Computed values

InN [F-43m, #216] (under biaxial strain of -2.4% in the (001) plane) was studied in r²SCANh, where its calculated min. direct gap equals 0.406 eV. Experimentally, unstrained InN (zincblende, F-43m) has a band gap of 0.61 eV (direct).
Within HSE, BeAg2SnSe4 [I-42m, #121] is found to have a calculated min. direct gap of 0.745 eV.
A-type Y2O3 [P-3m1, #164] (under biaxial strain of +2.4% in the (0001) plane) was studied in GLLB-SC, where its calculated min. direct gap equals 7.616 eV. Measurements on unstrained Y2O3 (Ia-3) find a band gap of 5.6 eV (approximate value).
Within GGA-PBEsol, YAlN2 [P3m1, #156] is found to have a calculated min. direct gap of 2.396 eV.
Within HSE, Na3YP2O8 [C2/m] is found to have a calculated min. direct gap of 6.706 eV.
Within DFT-LDA, TlMgInI2Br4 [C2, #5] is found to have a calculated min. direct gap of 1.807 eV.
Within HSEsol, Sr2ZnPAs [Cmc2_1, #36] is found to have a calculated min. direct gap of 1.239 eV and a direction-averaged hole mass m_h (harmonic mean) of 0.335 mₑ.
Within r²SCAN, MgZnO2 [P4/mmm, #123] (at p = 15 GPa) is found to have a calculated min. direct gap of 4.356 eV. Measurements on MgZnO2 (alloy, P63mc) find a band gap of 4.5 eV (film).